Calculated properties

When the (10-2) facet of WTi3 in P21/m is calculated with DFT (r2SCAN), the work function Φ is 3.32 eV.
When RbScF4 in Pmmn (gap: G0W0) is calculated with G₀W₀@r2SCAN, the computed minimum direct G0W0 band gap without excitonic effects is 11.43 eV.
When layered perovskite Ti3La2K2O10 is calculated with r2SCAN with the gap of HSE06, with independent particles, the 633 nm k value of the film is 0.00 and the refractive index n of the film at 633 nm is 2.15.
We ran DD-RSH-CAM with spin-orbit coupling on In2AgPSe2 in I-4m2 and found that its computed smallest vertical gap relative to the band gap E_g, both from DD-RSH-CAM is 0.00 eV.
When MnGeO3 in C2/c is calculated with r2SCAN+U, the density ρ is 4.89 g/cm^3 and the decomposition energy (negative if stable) is -11 meV per atom. As measured, MnGeO3 (orthopyroxene (enstatite type), Pbca) has a density of 4.777 g/cm³ (X-ray lattice constants).
We ran DFT (r2SCAN) on the (001) facet of ThLa2S5 in Pnma and found that its γ_surf is 0.54 J/m².
We ran HSE06+D3 on As2Se3 in P21/c and found that its mean atomic volume is 23.7 Å3/atom. Experiment gives it a volume of 25.93 Å³/atom (diffraction).
We ran DFT (r2SCAN) on Y8ThN6 in R-3 and found that its r2SCAN plasma frequency is 3.25 eV, its electrical resistivity of a square nanowire 8 nm wide at 300 K (r2SCAN) is 40.0 micro-ohm cm, its ρ_ph(77 K) from Ziman's formula with r2SCAN is 3.08 micro-ohm cm, its electron momentum relaxation time at 300 K (Drude model) is 14.2 fs, its phonon-limited (1/ρ)(dρ/dT) at T = 300 K from r2SCAN is 0.413 % per K and its resistivity anisotropy ρ_max/ρ_min (r2SCAN) is 6.25.
We ran PBE0 on WMgYLiO6 in P21 and found that its mean atomic volume is 11.1 Å3/atom.
When Bi2SrTe4 in R-3m is calculated with r2SCAN+rVV10, the κ_lat along the a axis at 300 K from the phonon Boltzmann equation in r2SCAN is 2.36 W/m·K, the phonon thermal conductivity along b at 300 K from r²SCAN Boltzmann transport calculations is 2.36 W/m·K, the c-axis κ_lat at 300 K from first-principles Boltzmann transport (r²SCAN) is 0.81 W/m·K, the mean free path above which phonons carry half of the heat at 300 K (Boltzmann transport, r²SCAN) is 28.3 nm, the average LTC at 300 K excluding isotope scattering, from r2SCAN Boltzmann transport calculations is 1.85 W/m·K and the relative weight of four-phonon processes in the scattering of heat-conducting phonons at 300 K (r2SCAN Boltzmann transport) is 8.0 %.
When GaCo4Y4 in C2/m is calculated with DFT (r2SCAN), the mean atomic volume is 19.6 Å3/atom.
When Ta3KS6 in P-62m is calculated with r2SCAN, for the best-conducting or the mean polarisation, the threshold energy for interband transitions to give ε″ = 1 (most conductive or averaged polarisation) is 2.45 eV and the lowest plasmon resonance energy (max-conductivity or avg. polarization) is 1.10 eV.
We ran DFT (r2SCAN) on NiCaN in P42/mmc and found that its density ρ is 4.28 g/cm^3 and its cohesion energy is 4.60 eV atom⁻¹.
We ran DFT (r2SCAN) on RuLa2LiO6 in P21/c (remark: without LO-TO splitting) and found that its highest Γ-point phonon frequency is 684 cm^-1.
When barium tetragermanate-type BaSi4O9 in P321 is calculated with hybrid DFT (HSE06), the computed minimum direct band gap is 6.45 eV and the computed E_g (with SOC) is 6.45 eV.
When RhMg3La in P21/m is calculated with isotropic Eliashberg theory in r2SCAN, the isotropic Eliashberg T_c (r2SCAN, SOC-corrected where applicable) is 0.1 K.
When Ga2Ag2TeSe3 in C2 is calculated with a photodiode's simulation (drift-diffusion, with HSE06's gap and carriers and r2SCAN+rVV10's spectrum), the photodetector bandwidth is 28.31 GHz, the bandwidth × quantum efficiency is 4.41 GHz and the saturation photocurrent density is 8175.2 A/cm².
When BiSe2 in C2/m is calculated with AMSET without the carriers' screening of phonons (r2SCAN's bands fitted to HSE06's, with spin-orbit coupling), the Fröhlich scattering fraction for holes in the impurity-free crystal at 900 K is 94 %, the ratio of the maximum p-type power factor along the best axis to the worst-axis power factor at the same carrier concentration (AMSET, 900 K) is 10.2, the p-type PF_max (AMSET, best axis, 900 K) is 28.7 μW/(cm K²), the AMSET-predicted p-type electrical conductivity at a carrier density of 10¹⁹ cm⁻³ and T = 900 K is 27 S/cm and the μ_p from AMSET at 900 K and 10¹⁹ holes/cm³ is 16 cm² V⁻¹ s⁻¹.
We ran DFT (r2SCAN) on YTaRu2 in Fm-3m and found that its shear modulus μ is 77 GPa and its Young's modulus E is 203 GPa.
When InCsI2 in P21/c is calculated with r2SCAN+rVV10, the shear modulus μ is 5 GPa and the Young's modulus E is 13 GPa.
When AlNiTeO6 in Pc is calculated with r2SCAN+U, with HSE06's ε∞, the g_33,max is 24.9 mV m/N, the largest squared coupling factor of the longitudinal thickness mode is 0.3 %, the maximum thickness-shear mode (TSM) coupling k² is 1.5 % and the (e31,f²/ε)_max is 3.0 GPa.
When Cu2NdGe2 in I4/mmm is calculated with DFT (r2SCAN), the mean atomic volume is 17.4 Å3/atom.
When orthorhombic InS (temperature: 300) is calculated with DFT (PBEsol), the lattice thermal conductivity along the most conductive direction at 300 K from the Boltzmann transport equation with PBEsol is 6.38 W/m·K, the PBEsol-BTE mean phonon thermal conductivity at 300 K neglecting phonon-isotope scattering is 4.37 W/m·K, the relative contribution of four-phonon processes to the scattering of heat-carrying modes at 300 K, from the Boltzmann transport equation with the PBEsol functional is 8.6 %, the phonon mean free path at 50% cumulative lattice thermal conductivity at 300 K (BTE, PBEsol) is 66.5 nm, the phonon thermal conductivity in the a direction at 300 K from the BTE with PBEsol force constants is 2.50 W/m·K and the b-axis lattice thermal conductivity κ_lat at 300 K (PBEsol, phonon BTE) is 4.19 W/m·K.
When Ti4ScN6 in C2/m is calculated with DFT (r2SCAN), the shear modulus μ is 165 GPa and the Young's modulus E is 398 GPa.
When BiAu2Ca3 in P-3m1 is calculated with r2SCAN+rVV10, the density ρ is 7.78 g/cm^3, the decomposition energy (negative if stable) is 58 meV per atom, the cohesion energy is 3.66 eV atom⁻¹ and the total DOS at the Fermi energy is 0.28 per eV per atom.
We ran Boltzmann equation in PET-OMat, on a structure that the potential relaxed and DFT didn't on Pa3Ba5O12 in P21/c (temperature: 300, grain: 20) (remark: without scattering by electrons or spins; metallic, and in good metals electrons carry most of the heat; the lattice part leaves out scattering by electrons, so may be too high) and found that its MLIP-BTE ⟨κ_lat⟩ at 300 K is 1.00 W/m·K, its largest principal value of the lattice thermal conductivity tensor at 300 K (machine learning interatomic potential, phonon BTE) is 1.05 W/m·K, its lattice contribution to the thermal conductivity at 300 K, minimized over direction (Boltzmann equation, ML interatomic potential) is 0.92 W/m·K, its ratio of κ_L along the most conductive direction to that along the least conductive at 300 K (Boltzmann transport, ML interatomic potential) is 1.14, its orientation-averaged phonon thermal conductivity at 300 K excluding phonon-isotope scattering (BTE with MLIP force constants) is 1.00 W/m·K and its phonon thermal conductivity along a at 300 K from the BTE with MLIP force constants is 1.02 W/m·K.
When the (010) facet of WK2Se4 in Pnma is calculated with r2SCAN+rVV10, the γ_surf is 0.23 J/m².
We ran DFT (r2SCAN) on the (100) facet of CsCl-type CaTe and found that its ionisation energy is 5.80 eV.
We ran r2SCAN+rVV10 on SnMgNa2Te4 in C2 and found that its ΔH_f is -0.75 eV atom⁻¹.
When Pd8Fe3 in C2/m is calculated with r2SCAN, quasi-harmonic to first order, the mode-averaged Grüneisen parameter at 300 K calculated with the r²SCAN functional is 2.42 and the thermal pressure coefficient αK_T at 300 K calculated with r²SCAN is 6.76 MPa/K.
We ran r2SCAN+U on V3NbO8 in Amm2 and found that its maximum local magnetic moment is 1.43 Bohr magnetons, its saturation magnetic polarisation J_s is 0.37 T and its FM stabilisation energy against the most favourable competing order is 7 meV per magnetic atom.
When calcite-type GaBO3 is calculated with r2SCANh, the ΔH_f is -2.37 eV atom⁻¹.